{"formula": "Fe4NiGa2", "sg": "R-3m", "xc": "r2SCAN meta-GGA", "formation energy [eV per atom]": -0.16}
{"formula": "F₆PbPt", "sg": "R3̄m", "xc": "r2SCAN meta-GGA", "volume [Å³ per atom]": 13.6}
{"formula": "PbTe", "sg": "P63/mmc", "case": "started as wurtzite", "lab value": "PbTe (Fm-3m): volume = 33.60 Å³/atom (diffraction)", "xc": "DFT-LDA", "volume [Å³ per atom]": 40.8}
{"formula": "Cs2Lu2Bi2S", "sg": "I4/mmm", "case": "+2.4% uniaxial strain along [100]", "xc": "SCAN+rVV10", "calculated band gap [eV]": 0.00}
{"formula": "AgLaPd₄", "sg": "F4̄3m", "xc": "DFT (PBEsol)", "formation energy [eV per atom]": -0.52}
{"formula": "distorted 1T-niobium(IV) telluride", "lab value": "volume = 26.20 Å³/atom (diffraction)", "xc": "DFT (PBEsol)", "volume [Å³ per atom]": 25.1}
{"formula": "Cu₂MnO₆Te", "sg": "R3", "xc": "HSE06 hybrid DFT", "largest spin moment on one atom [μB]": 3.473}
{"formula": "double perovskite CoNbO₆Sr₂", "sg": "Fm3̄m", "xc": "DFT (PBEsol)", "bulk modulus [GPa]": 189}
{"formula": "Ag₅Cu", "sg": "Cmmm", "case": "-3% equibiaxial strain in (001)", "xc": "SevenNet-l3i5 (machine-learned potential)", "volume [Å³ per atom]": 16.8}
{"formula": "AgAlO₄Si", "sg": "I4̄", "case": "at the lattice parameters of AgAlGeO₄", "xc": "r2SCAN meta-GGA", "calculated smallest direct gap [eV]": 2.046}
{"formula": "O₆Sc₂Sr₃", "sg": "I4/mmm", "xc": "DFT-LDA", "calculated band gap [eV]": 2.50}
{"formula": "Ag₂BiIn₅Ni₂", "sg": "P3m1", "xc": "HSE06 hybrid DFT", "density of states within about 0.2 eV of the Fermi level [states/eV per atom]": 0.369}
{"formula": "LaMg₅", "sg": "P4/mmm", "xc": "optPBE-vdW", "formation energy [eV per atom]": -0.04}
{"formula": "AlNi₂Pt₃", "sg": "Cmmm", "xc": "vdW-DF-cx", "density of states within about 0.4 eV of the Fermi level [states/eV per atom]": 1.150, "spin polarisation near the Fermi level [%]": -26.84, "largest spin moment on one atom [μB]": 0.547}
{"formula": "NpSn₃", "sg": "P4/mmm", "case": "(100) biaxial strain, ε∥ = +1.5%, ε⊥ = 0", "xc": "r2SCAN meta-GGA", "magnetic moment [μB per atom]": 0.00}
{"formula": "GdSn₃", "sg": "P4/mmm", "case": "uniaxial strain ε = -1% along [110]", "xc": "DFT (PBEsol)", "lattice constant a [Å]": 4.624, "lattice constant c [Å]": 4.677, "density [g/cm³]": 8.524, "mean distance to the nearest neighbour [Å]": 3.254, "shortest distance from Gd to its first shell of neighbours [Å]": 3.254, "longest distance from Gd to its first shell of neighbours [Å]": 3.288}
{"formula": "NbWCo9Cu", "sg": "R3m", "xc": "HSE06 hybrid DFT", "remark": "doubtful: the cell isn't fully relaxed", "density of states within about 0.4 eV of the Fermi level [states/eV per atom]": 0.430, "spin polarisation near the Fermi level [%]": 25.19, "largest spin moment on one atom [μB]": 2.098}
{"formula": "AlBeIrZr", "sg": "P4̄3m", "xc": "r2SCAN-L", "calculated band gap [eV]": 0.00}
{"formula": "Co₃CrV₄", "sg": "P4/mmm", "xc": "PET-OMat-S (machine-learned potential)", "remark": "without LO-TO splitting", "highest zone-center phonon [cm⁻¹]": 315}
{"formula": "TeAsI", "sg": "C2", "xc": "DFT-LDA", "calculated band gap [eV]": 0.52}
{"formula": "rock salt aluminium nitride", "case": "ε = -3% along [110], all other strain components zero", "lab value": "unstrained AlN (P63mc): refractive index = 2.19 (at 589 nm)", "xc": "HSE06+BSE", "refractive index at 589 nm with excitons": 2.339}
{"formula": "In2Al5As4P3", "sg": "R3m", "case": "at 1 GPa", "xc": "DFT (PBEsol)", "hole mass (harmonic mean over directions) [m_e]": 0.263}
{"formula": "AcFeH₆K", "sg": "P3m1", "xc": "DD-r2SCANH", "calculated smallest direct gap [eV]": 3.728}
{"formula": "MgS₆Zn₅", "sg": "P3m1", "xc": "DFT (PBEsol)", "lowest optical phonon at the zone centre (negative if imaginary) [cm⁻¹]": 36.30, "mean electronic relative permittivity": 5.704, "long-wavelength refractive index (mean over directions)": 2.388, "birefringence (extraordinary less ordinary index)": -0.016}
{"formula": "silver(I) hexafluoroantimonate", "sg": "Fm3̄m", "lab value": "AgSbF6 (Ia-3): volume = 14.93 Å³/atom (diffraction)", "xc": "DFT-LDA", "volume [Å³ per atom]": 18.5}
{"formula": "TiSi2-type titanium digermanide", "xc": "r2SCAN meta-GGA", "longest distance from Ge to its first shell of neighbours [Å]": 2.913}
{"formula": "WCoPt2", "sg": "I4/mmm", "case": "spins ferromagnetic", "xc": "SOGGA11", "spin polarisation near the Fermi level [%]": -21.26, "largest spin moment on one atom [μB]": 0.465}
{"formula": "Mn5Co", "sg": "Amm2", "xc": "MEAM (force field)", "volume [Å³ per atom]": 12.1}
{"formula": "δ-Al₃Pd₂", "case": "uniaxial strain ε = +2% along [11̄00]", "xc": "rSCAN", "density of states within about 0.2 eV of the Fermi level [states/eV per atom]": 0.218}
{"formula": "FeMnPdPt", "sg": "Imm2", "xc": "DFT (PBEsol)", "longitudinal speed of sound in a polycrystal [km/s]": 4.632, "transverse speed of sound in a polycrystal [km/s]": 2.368, "elastic Debye temperature [K]": 331.4}
{"formula": "LaHfNO2", "sg": "Pmma", "case": "at 7.5 GPa", "lab value": "LaHfNO2 (Pnma) at ambient pressure: band gap = 3.35 eV", "xc": "DFT (PBEsol)", "calculated smallest direct gap [eV]": 1.266}
{"formula": "AgAu₂Sn₄", "sg": "R3̄m", "xc": "MS-PBEl", "remark": "doubtful: it includes the strain energy of another functional's geometry", "formation energy [eV per atom]": -0.18}